Simulation summary

When the (110) surface of Y5Bi4S (space group I4/m) (13.6 Å film) is calculated with DFT-PBEsol (remark: doubtful), the electronic DOS in a window of about ±0.2 eV centered on the Fermi energy is 0.289 states/eV per atom.
We ran mBEEF on Ga6P5Sb (space group Cm) (remark: doubtful) and found that its effective mass of electrons is 0.28 m0.
We ran DFT (LDA) on the YSO(110) surface (space group Cmce) (5.1 Å thick layer) (remark: doubtful: it includes the strain energy of another functional's geometry) and found that its specific surface energy is 1.3 J m⁻².
We ran DFT-HSE06 on the TiCoAs(010) surface (space group Pnma) (3.7 Å thick layer) and found that its calculated band gap E_g is 0.0 eV.
We ran MVS on the α-OsP4(010) surface (4.7 Å thick layer) and found that its ionization energy is 5.7 eV.
We ran rev-vdW-DF2 on the TiTa2NbC4(100) surface (space group I-4m2) (6.6 Å thick layer) and found that its electronic DOS in a window of about ±0.2 eV centered on the Fermi energy is 0.323 states/eV per atom.
When the Pt4Pd4Bi(100) surface (space group I4/mmm) (16.9 Å thick layer) is calculated with rev-vdW-DF2, the WF is 5.0 eV.
We ran DFT (LDA) on the (101) surface of Ca9In4 (space group I4/m) (9.8 Å film) (remark: doubtful: it includes the strain energy of another functional's geometry) and found that its specific surface energy is 0.6 J m⁻².
When the CsBi2F7(100) surface (space group Cmmm) (7.3 Å thick layer) is calculated with DFT-r2SCAN, the calculated lowest direct band-gap energy E_dir is 4.339 eV.
When the (100) surface of WCo2Ni (space group I4/mmm) (7.2 Å film) is calculated with r2SCAN+rVV10, the WF is 4.9 eV.
We ran r2SCAN+SOC on α-Nb2C (space group Pnma) and found that its electronic DOS in a window of about ±0.4 eV centered on the Fermi energy is 0.373 states/eV per atom.
When the (100) surface of InAlPAs (space group Pmm2) (10.2 Å film) is calculated with DFT (LDA) (remark: doubtful: it includes the strain energy of another functional's geometry), the specific surface energy is 0.9 J m⁻².
When AlB2-type UB2 is calculated with PBEsol+SOC, the electronic DOS in a window of about ±0.2 eV centered on the Fermi energy is 1.052 states/eV per atom and the ⟨v_F⟩ is 2.188 10⁵ m/s.
We ran DFT-PBEsol on Si_Ge (9-fold site) in ScNi6Ge4 (space group P-6m2) (1-in-12 replacement) and found that its electronic DOS in a window of about ±0.4 eV centered on the Fermi energy is 0.508 states/eV per atom.
We ran DFT-r2SCAN on Sb_Sn (11-fold site) in SrSn4 (space group C2/c) (1-in-24 replacement) and found that its ΔE_sub is -0.1 eV.
When the AuAg4(110) surface (space group I4/m) (9.1 Å thick layer) is calculated with rMGGAC, the WF is 4.0 eV.
We ran rev-vdW-DF2 on the Mg5Zn(110) surface (space group P4/mmm) (4.5 Å thick layer) (remark: doubtful: it includes the strain energy of another functional's geometry) and found that its specific surface energy is 0.8 J m⁻².
When Ge_As in Sc8CAs3S3 (space group R-3m) (1-in-6 replacement) is calculated with DFT-HSE06 (remark: doubtful: it includes the strain energy of another functional's geometry), the ΔE_sub is 1.5 eV.
We ran DFT-r2SCAN on Rh2CuAl8 (space group C2/m) and found that its unit cell dimension a is 6.943 Å, its lattice parameter b is 13.57 Å and its cell length c is 4.696 Å.
We ran r2SCAN+rVV10 on a 2D sheet of Hf3TiS3Se5 (space group Pm) (2L) and found that its reciprocal of the direction-averaged inverse hole effective mass is 0.187 m0.
When Cl_O (next to 1 Al, 1 Cu and 2 In) in Cu2InAlO4 (space group P2/m) (1-in-16 replacement) is calculated with DFT (LDA) (remark: doubtful: it includes the strain energy of another functional's geometry), the ΔE_sub is 4.0 eV.
We ran HSE06+D3(BJ) on a 2D sheet of ZrBrCl (space group R3m) (1L) and found that its effective mass of electrons is 0.84 m0.
When S substituting for N in W2N (space group P63/mmc) (1 in 8) is calculated with DFT-r2SCAN, the unit cell dimension a is 2.885 Å, the cell length c is 10.37 Å, the ⟨d_NN⟩ (dopant site, 6-fold coordination) is 2.293 Å and the relative change in volume per atom is 2.851 %.
We ran PET-OMAD-S (machine-learned potential) on Pb3SeTe2 (space group P4/nmm) and found that its average volume per atom is 32 Å³ per atom.
When O_i^0 in La6CO5 (space group C2/m) (vs. pure elements, 36 atoms/cell) is calculated with DFT-r2SCAN (remark: doubtful), the E_form is -4.1 eV.
We ran DFT-r2SCAN on Bi_Sn in Hf6MnSn2 (space group P-62m) (1-in-6 replacement) (remark: doubtful) and found that its ΔE_sub is 0.6 eV.
We ran DFT-HSE06 on the CsGeSbBr6(11-20) surface (space group P312) (3.6 Å thick layer) and found that its electron affinity is 3.4 eV.
We ran DFT-r2SCAN on a 2D sheet of Zr3S5Te and found that its unit cell dimension a is 6.487 Å and its separation of the outermost nuclei along the surface normal is 3.304 Å.
When BaSrCuSb (space group F-43m) is calculated with revPBE0, the strong-absorption onset (α = 10 μm⁻¹) is 1.549 eV, the spectral reflectance at 589 nm is 76.05 %, the refractive index n (λ = 589 nm) is 1.566, the extinction coefficient at 589 nm is 4.423, the refractive index n (λ = 193 nm) is 1.225 and the extinction coefficient at 193 nm is 2.017.
When the MgScZr2(110) surface (space group P4mm) (4.5 Å thick layer) is calculated with HSE03, the WF is 3.5 eV.
When the (10-10) surface of ZrIrP (space group P-62m) (16.6 Å film) is calculated with rev-vdW-DF2, the electronic DOS in a window of about ±0.2 eV centered on the Fermi energy is 0.511 states/eV per atom.
When Sb2SeTe2 (space group P-1) is calculated with MACE-MPA-0+D3(BJ) (machine-learned potential), the average volume per atom is 30 Å³ per atom. Measurements on Sb2SeTe2 (R-3m) find a volume of 30.32 Å³/atom (302 K, diffraction).